Computed values

crystal  symmetry  theory  atomic volume [Å³/atom]  lab value
tetragonal GaZn₂Mn  P4/mmm, No. 123  DFT-r2SCAN  14.0  -
triclinic Mo₂ZnCuO₈  P1, No. 1  r²SCAN+U  14.3  -
orthorhombic PbInBa  Pnma, No. 62  DFT-r2SCAN  35.0  -
orthorhombic Mn₄BaKP₄  Cmmm, No. 65  DFT-r2SCAN  21.0  -
Si2Se  Cmcm  r²SCANh  23.6  -
columbite Nb₂MgO₆  -  DFT-HSE06  11.3  volume = 11.31 Å³/atom (diffraction)
hexagonal TaBaO₃  P6₃/mmc, No. 194  DFT-r2SCAN  14.5  -
monoclinic MgBF₅  C2/c, No. 15  r²SCAN+rVV10  11.2  -
rhombohedral Zn₅Se₄S  R3m, No. 160  r²SCAN+rVV10  21.8  -
alpha-Ga₄GeO₈  -  DFT-r2SCAN  10.8  volume = 10.84 Å³/atom (diffraction)
tetragonal CuPd₆Ti  P4/mmm, No. 123  DFT-r2SCAN  14.5  -
tetragonal InAuTe₂  I4̄2m, No. 121  r²SCAN+rVV10  33.4  -
hexagonal Cu₉Mn₃Ce₂As₇  P6̄, No. 174  DFT-r2SCAN  16.1  volume = 16.21 Å³/atom (173 K, diffraction)
orthorhombic AlVTa  Imma, No. 74  DFT-r2SCAN  15.4  -
tetragonal SnZn₂SiAs₄  I4̄, No. 82  r²SCAN+rVV10  23.1  -
FeTi2O5  Cmcm  DFT-HSE06  11.5  volume = 11.62 Å³/atom (diffraction)
orthorhombic PdBa₂O₃  Immm, No. 71  DFT-r2SCAN  17.5  volume = 17.39 Å³/atom (diffraction)
rhombohedral Sb₁₀Se₃  R3̄m, No. 166  r²SCAN+rVV10  29.4  -
monoclinic Au₂SiSe₃  P2₁/c, No. 14  DFT-r2SCAN  26.1  -
monoclinic TaAlO₄  C2/m, No. 12  DFT-r2SCAN  11.8  volume = 11.73 Å³/atom (diffraction)
hexagonal Ca₃Si₄  P6₃/m, No. 176  DFT-r2SCAN  22.3  -
Ba3CaN2F2  Cm  DFT-r2SCAN  20.8  -
KBa2IO6  Fm-3m  DFT-r2SCAN  16.1  -
orthorhombic TiLi₂TeO₆  Pnn2, No. 34  DFT-r2SCAN  10.4  -
tetragonal Au₄Hf  I4/m, No. 87  DFT-r2SCAN  17.8  -
monoclinic InMgCuTe₃  Cm, No. 8  r²SCAN+rVV10  31.1  -
monoclinic TlKS  P2₁/m, No. 11  r²SCAN+rVV10  30.7  -
LiLa2RuO6  P21/c  DFT-r2SCAN  12.3  volume = 12.20 Å³/atom (diffraction)
orthorhombic Mg₂FeO₅B  Pbam, No. 55  DFT-HSE06  9.5  -
rhombohedral Hf₃GaN₂  R3m, No. 160  DFT-r2SCAN  14.2  -
monoclinic GaHo₂Si  P2₁/m, No. 11  DFT-r2SCAN  22.2  -
rhombohedral Pb₂TeS  R3̄m, No. 166  DFT-r2SCAN  30.5  -